Q: What does r2SCAN give for WC-type TeZr?
A: The bulk modulus B0 is 100 GPa.

Task: estimate the HSE06 result for AgScSe2 (P2_12_12_1, no. 19).
Answer: calculated band gap Eg 1.67 eV

Q: What does r2SCAN give for Fe26Mn3 (R3m, no. 160)?
A: The volumetric mass density is 7.67 g/cm^3, the signed distance to the hull of all other phases (positive above) is 140 meV atom⁻¹, the energy of cohesion is 4.38 eV per atom and the DOS at the Fermi level is 0.92 per eV per atom.

Q: What does r2SCAN+U give for Co2Cs3F9 (C2/c, no. 15) (remark: the magnetic order is undecided)?
A: The net magnetic moment μ is 0.57 μB/atom.

Task: estimate the r2SCAN result for a (101)-oriented surface of CrMnSi2 (P2_1, no. 4).
Answer: vacuum work function 5.08 eV

Q: What does r2SCAN give for Ru7Rh (P-6m2)?
A: The bulk modulus B0 is 334 GPa.

Q: What does AFQMC on cohesion (against r2SCAN) give for KCaBO3 (C2/c)?
A: The AFQMC correction to E_coh is -0.09 eV per atom.

Task: estimate the diffusion Monte Carlo on cohesion (with LDA's fixed nodes, against r2SCAN) result for ordered AlSb0.5P0.5 (P-4m2, no. 115).
Answer: DMC correction to the cohesive energy -0.04 eV per atom

Q: What does the RPA on the spins' coupling (on r2SCAN+U's orbitals) give for Fe2O4Ti (C2/c, no. 15)?
A: The FM stabilisation energy in the random-phase approximation (RPA) is -35 meV per magnetic atom.

Q: What does an optimally tuned hybrid with spin-orbit coupling give for AgF4Na (I4/mcm, no. 140)?
A: The calculated band gap Eg is 5.49 eV.

Experiment gives MnNiSb (F-43m) a volume of 17.29 Å³/atom (diffraction).
Q: What does r2SCAN give for half-Heusler MnNiSb?
A: The volume per atom is 17.0 Å³/atom.

Q: What does r2SCAN+U give for F6FeIn (R-3, no. 148)?
A: The modulus of rigidity (G) is 29 GPa and the Young's modulus is 61 GPa.

Task: estimate the r2SCAN+U result for pyrochlore Lu2Mn2O7.
Answer: modulus of rigidity (G) 126 GPa and Young's modulus 317 GPa

Q: What does r2SCAN give for C6Cr22Mo (Fm-3m, no. 225)?
A: The volume per atom is 10.6 Å³/atom.

Q: What does r2SCAN give for Mn4Si4Zr3 (Immm, no. 71)?
A: The net magnetic moment μ is 0.00 μB/atom.

Q: What does r2SCAN give for Ti3W (P21/m)?
A: The net magnetic moment μ is 0.00 μB/atom.

Task: estimate the r2SCAN+rVV10 result for Ag2BaSiTe4 (I222, no. 23).
Answer: ΔHf -0.61 eV per atom

Task: estimate the HSEsol result for marcasite P2Ru.
Answer: net magnetic moment μ 0.00 μB/atom

Q: What does r2SCAN+rVV10 give for Au2CuNbTe4 (P-42m, no. 111)?
A: The ΔHf is -0.28 eV per atom.

Q: What does r2SCAN+rVV10 give for ordered MgTe0.25Se0.75 (R3m, no. 160)?
A: The modulus of rigidity (G) is 16 GPa and the Young's modulus is 43 GPa.

Task: estimate the r2SCAN result for ZnNi4O5 (C2/m).
Answer: volume per atom 9.2 Å³/atom

Task: estimate the HSE06+D3 result for BeCu2GeTe4 (I-4, no. 82).
Answer: calculated min. direct gap 1.23 eV, calculated SOC-corrected band gap 0.65 eV, volumetric mass density 6.12 g/cm^3 and signed distance to the hull of all other phases (positive above) -10 meV atom⁻¹

Q: What does PBEsol give for LaRhIn (P-62m)?
A: The ΔHf is -0.71 eV per atom.

Task: estimate the r2SCANh result for InScTe3 (Cmc2_1, no. 36).
Answer: net magnetic moment μ 0.00 μB/atom